Computed values

crystal & space group & system & functional & remark & result & experiment \\
\hline
HfMoN2 & C2/m & - & r2SCAN & - & cell volume per atom 11 Å3/atom & - \\
MoAl intermetallic & Cmmm, no. 65 & - & PBEsol & - & lowest zone-center optical phonon frequency (negative if imaginary) 75.91 cm^-1 & - \\
Al1 As1 Ga1 N1 & P3m1, no. 156 & constrained to the GaAlNP lattice & rev-vdW-DF2 & - & electronic density of states near the Fermi level (within about 0.2 eV) 0.136 states/eV per atom & - \\
CaTa2O6 & P42/mnm & +2.4% biaxial strain in the (100) plane & PBE0@PBE & - & computed E$_g$ (direct) 4.997 eV & - \\
CdSnSi2O6 & C2/c & - & SevenNet-l3i5 (machine-learned potential) & - & shear modulus (VRH average) 36.80 GPa; Young's modulus (Voigt–Reuss–Hill average) 96.76 GPa; ν (Hill average) 0.315; aggregate compressional wave velocity V$_P$ 5.347 km s⁻¹; transverse acoustic velocity v$_T$ in polycrystalline form 2.780 km s⁻¹; Debye temperature from elastic constants 390.3 K & - \\
HfZr3O8 & I-42m & +0.5% uniaxial strain along [110] & PBEsol & - & E(ε) − E(0) 0.175 meV atom⁻¹; uniaxial stress (+ tensile, − compressive) 1.176 GPa & - \\
As2 C1 Ca2 Y2 & P-6m2, no. 187 & - & PET-MAD-S 1.6 (machine-learned potential) & - & formation enthalpy -0.8 eV/atom & - \\
rhodium germanide & Pnma, no. 62 & [100] axis strained uniaxially by +0.8% & PET-OMAD-S (machine-learned potential) & - & E(ε) − E(0) 0.416 meV atom⁻¹; uniaxial stress (+ tensile, − compressive) 1.222 GPa & - \\
3R-molybdenum diselenide & - & under biaxial strain of -1.5% in the (0001) plane & rev-vdW-DF2 & without LO-TO splitting & highest optical phonon frequency at Γ 342 cm^-1 & MoSe2 (bilayer, P63/mmc): highest zone-centre phonon = 354 cm⁻¹ (few layers, 2 layers, 4 K, near-resonant Raman) \\
Ge2 Ni3 Pd1 Si2 & Pm, no. 6 & under biaxial strain of -0.75% in the (010) plane & MACE-MPA-0 (machine-learned potential) & - & E(ε) − E(0) 0.545 meV atom⁻¹; ⟨σ$_∥$⟩ (tension positive) -0.857 GPa & - \\
MgScGaO$_4$ (magnesium scandium gallium oxide) & R3m, no. 160 & +3% (0001) biaxial strain, out-of-plane dimension fixed & PBEsol & - & electron band mass 0.39 mₑ & - \\
AgNiAl$_2$ intermetallic & R3m, no. 160 & - & PET-OMat-S (machine-learned potential) & - & shear modulus (VRH average) 38.83 GPa; Young's modulus (Voigt–Reuss–Hill average) 103.6 GPa; elastic tensor component C$_{11}$ 147.3 GPa; elastic tensor component C$_{12}$ 86.76 GPa; elastic tensor component C$_{13}$ 68.72 GPa; elastic tensor component C$_{33}$ 196.2 GPa & - \\
ordered In$_{0.5}$Al$_{0.5}$Sb & Amm2, no. 38 & - & r2SCAN & - & cell volume per atom 27 Å3/atom & - \\
TiWRu$_2$ intermetallic & P4/mmm, no. 123 & constrained to the TiNbRu$_2$ lattice & AM05 & - & electronic density of states near the Fermi level (within about 0.2 eV) 0.915 states/eV per atom; average electron speed at the Fermi level 3.263 10⁵ m/s & - \\
Ge1 Hf2 N4 & Pm, no. 6 & - & PBE & doubtful & hole effective mass (harmonic mean over directions) 2.080 mₑ & - \\
TiWC$_2$ (titanium tungsten carbide) & R-3m, no. 166 & - & PBE & - & electronic density of states near the Fermi level (within about 0.2 eV) 0.354 states/eV per atom & - \\